{"formula": "B2 VRu", "xc": "rSCAN", "mean atomic volume [Å^3/atom]": 13.3, "measured": "volume 13.50 Å³/atom (diffraction)"}
{"formula": "cubic TaAl3", "sg": "No. 221", "xc": "AM05", "mean atomic volume [Å^3/atom]": 15.6, "measured": "TaAl3 (I4/mmm): volume 15.75 Å³/atom (293 K, diffraction)"}
{"formula": "Ni4NbV3", "sg": "I4/mmm", "xc": "optPBE-vdW", "mean atomic volume [Å^3/atom]": 12.6}
{"formula": "tetragonal Ti3RePt2", "sg": "No. 123", "xc": "PET-OMat-S (machine-learned potential)", "mean atomic volume [Å^3/atom]": 15.6}